Calculated properties

r2SCAN0 run on tetragonal thorium oxide selenide (P4/nmm, No. 129) finished: calculated band gap = 2.56 eV [measured: band gap 1.65 eV (single crystal, single-crystal optical absorption)]
r2SCAN run on cubic perovskite potassium trifluoromanganate (Pm-3m, No. 221) finished: elastic constant C33 = 126 GPa, elastic constant C44 = 25.1 GPa, elastic constant C66 = 25.1 GPa [measured: C44 25.6 GPa (cubic, single crystal, Brillouin scattering)]
HSE06 run on chalcopyrite AgGaS2 (I-42d) (remark: without LO-TO splitting) finished: highest zone-center phonon frequency = 361 cm⁻¹ [measured: highest zone-centre phonon 368.3 cm⁻¹ (E(TO) mode)]
PBE run on scheelite-type europium(II) tungstate finished: calculated least direct gap = 0.19 eV
G0W0 from HSE06 run on monoclinic sodium metathioantimonite, structure relaxed at the r²SCAN level finished: calculated band gap = 2.14 eV [measured: band gap 1.73 eV (monoclinic, powder, 300 K, UV-Vis diffuse reflectance)]
revTPSS run on rock-salt strontium monoselenide finished: lattice constant a = 6.271 Å [measured: a = 6.23 Å (cF8)]
revPBE run on CuInTe2 (I-42d) finished: lattice constant a = 6.354 Å, lattice constant c = 12.762 Å [measured: a = 6.179, c = 12.365 Å (chalcopyrite, 298 K)]
PBE0 run on EuF3 (Pnma) finished: calculated least direct gap = 5.79 eV
an optimally tuned hybrid with spin-orbit coupling run on tetragonal BaCuFSe (P4/nmm, No. 129), structure relaxed at the r²SCAN level finished: calculated band gap = 2.91 eV [measured: band gap 3.0 eV (optical measurement)]
HSEsol run on millerite (nickel sulphide) (R3m, No. 160) finished: lattice constant a = 9.685 Å, lattice constant c = 3.122 Å [measured: a = 9.62, c = 3.16 Å (millerite)]
BEEF-vdW run on Sb5O7I (P21/c) finished: lattice constant a = 7.118 Å, lattice constant b = 13.435 Å, lattice constant c = 14.041 Å, cell angle β = 121.46 degrees
B3LYP run on rhombohedral diantimony tritelluride (remark: it relaxed far from the starting structure) finished: calculated least direct gap = 1.54 eV
RPBE run on monoclinic europium orthophosphate finished: net magnetic moment = 1.00 μB per atom
HSE06 with spin-orbit coupling run on triclinic BaI₄O₁₂Pd (P1, No. 1), structure relaxed at the r²SCAN level finished: calculated least direct gap = 3.82 eV [measured: band gap 1.97 eV (UV-vis diffuse reflectance)]
r2SCAN0 run on paratellurite (tellurium(IV) oxide) (remark: of the electrons alone, at long wavelengths) finished: refractive index = 2.09, birefringence = 0.117 [measured: refractive index 2.37 (single crystal), size of the birefringence 0.16 (paratellurite, single crystal, at 589 nm)]
vdW-DF2 run on body-centered tetragonal indium metal finished: lattice constant a = 3.432 Å, lattice constant c = 5.589 Å [measured: a = 4.598 Å (tetragonal, 298 K, face-centred cell)]